Computed values

Pt2Al3 in P-3m1, Ge substituting for Al (11-fold site), 1 in 18 | PW91 | density of states within about 0.4 eV of the Fermi level: 0.190 states/eV per atom
ordered Ge0.75Si0.25 in #156, Si-site C (site 1 of 2), sublattice concentration 1/8 | DFT (PBE) | calculated gap between filled and empty levels: 0.000 eV
Bi2In2CaSr7 in #42 | SCAN | density of states within about 0.4 eV of the Fermi level: 0.664 states/eV per atom
Ag (001), 12.4 Å thick | DFT-LDA | density of states within about 0.2 eV of the Fermi level: 0.276 states/eV per atom
Al3InGa2N6 in P1 | DFT (PBE) | static permittivity: 10.3
Zr2W2C3 in R3m | DFT (r2SCAN) | density of states within about 0.4 eV of the Fermi level: 0.367 states/eV per atom
TaNaO3 in #148 | MACE-MPA-0+D3(BJ) (machine-learned potential) | bulk modulus: 84 GPa
ordered In0.5Ga0.5P (11-20) in #166, 5.6 Å thick | DFT (r2SCAN) | density of states within about 0.2 eV of the Fermi level: 0.664 states/eV per atom
A-type Y2O3, neutral O vacancy (4-fold site), 30-atom host supercell | hybrid DFT (HSE06) | calculated widest gap near the Fermi level: 3.550 eV | calculated gap between filled and empty levels: 1.924 eV; vs lab value: undoped Y2O3 (Ia-3): band gap 5.6 eV (approximate value)
ordered InP0.5As0.5 in #160, neutral In vacancy (next to 1 As and 3 P), 28-atom host supercell | PBE+D3(BJ) (remark: doubtful: the moment doesn't fit the electron count, so bands are partly filled on this k-mesh) | net spin moment of the cell: 2.039 μB | largest spin moment on one atom: 0.308 μB
Al3Cu2AgO6 in #12 | MACE-MPA-0 (machine-learned potential) | shear modulus (Hill average): 73.19 GPa | Young's modulus (Hill average): 190.5 GPa
FeMnTe2 in #164 | DFT-LDA (remark: doubtful: it includes the strain energy of another functional's geometry) | energy of formation: 0.04 eV/atom
SnCdTe3 (11-20) in #160, 8.9 Å thick | DFT (r2SCAN) | electron affinity: 4.04 eV
TiHf5C6 (100) in #12, 4.8 Å thick | PET-MAD-S 1.6 (machine-learned potential) | surface energy: 3.95 J/m2
B2 TiRu in Pm-3m, neutral Ti-on-Ru antisite, 32-atom cell, Ru-rich | PET-MAD-S 1.6 (machine-learned potential) | defect formation energy: 3.65 eV
OsSbS in #14 | hybrid DFT (HSE06) | calculated band gap: 1.93 eV; vs lab value: band gap 1.2 eV (thermal gap, from data above 700 K, resistivity vs temperature)
ordered WSe1.75Te0.25 in #156, neutral Te-on-W antisite defect (site 3 of 4), 36-atom simulation cell, with respect to the elemental phases | PBE+D3(BJ) | defect formation energy: 4.18 eV
GaIn3Se3S in #8, atomically thin sheet, 1-layer slab | r2SCAN+D3(BJ) | mean distance to the nearest neighbour: 2.536 Å | height between the outermost atoms: 5.358 Å | lattice constant a: 3.893 Å | lattice constant b: 6.774 Å
Ti2C in R-3m, (11-20) surface, 6.2 Å film | DFT (PBE) | surface energy: 2.90 J/m2
NiPtSi (110) in #216, 9.8 Å thick | DFT (PBE) | mean distance to the nearest neighbour: 2.370 Å | distance between the film's outermost nuclei: 7.945 Å | shortest distance between two atoms: 2.327 Å
GaInO3 in #148, Ga-site Zn, sublattice concentration 1/8 | DFT (PBE) | lattice constant a: 5.318 Å | lattice constant c: 14.31 Å | mean distance from the doped site to its 6 nearest neighbours: 2.110 Å | change in volume per atom: 0.516 %
cubic CaF2, neutral Ca vacancy, 24-atom host supercell | PBE+rVV10L | calculated widest gap near the Fermi level: 7.375 eV | calculated gap between filled and empty levels: 0.000 eV; vs lab value: undoped CaF2 (Fm-3m): band gap 12.5 eV
Ge-IV | DFT (r2SCAN) | density of states within about 0.4 eV of the Fermi level: 0.148 states/eV per atom
NiTi2HfSi4 in #6 | PET-OMat-S (machine-learned potential) | transverse speed of sound in a polycrystal: 2.819 km/s | elastic Debye temperature: 377.8 K
Hf2LaKO6 (100) in #44, 11.7 Å thick | DFT (PBE) | ionization energy: 5.88 eV
FeRu (110) in #221, 8.4 Å thick | DFT (PBE) | surface energy: 2.31 J/m2
Al3SbAs2 in #36 | DFT (PBEsol) | hole mass (harmonic mean over directions): 0.260 m_e | shear modulus (Hill average): 34.06 GPa | Young's modulus (Hill average): 87.06 GPa | highest zone-centre vibration of the computed cell: 349.1 cm⁻¹ | energy of mixing from AlSb and AlAs in the P63mc structure: 11.84 meV/atom
GaAlPSb in R3m, (11-20) surface, 4.1 Å film | DFT-LDA | calculated smallest direct gap: 1.732 eV
HgKSb (11-20) in #194, 7.2 Å thick | DFT (PBEsol) | electron affinity: 3.64 eV
CuTe2Cl in #14, atomically thin sheet, 2 ML | DFT-LDA | electron affinity: 4.67 eV
cubic LaAlO3 in Pm-3m | DFT (r2SCAN) | volume: 10.8 Å³/atom; vs lab value: volume 11.11 Å³/atom (diffraction)
face-centered cubic Sn | DFT-LDA | density of states within about 0.2 eV of the Fermi level: 0.525 states/eV per atom | mean Fermi velocity: 15.01 10⁵ m/s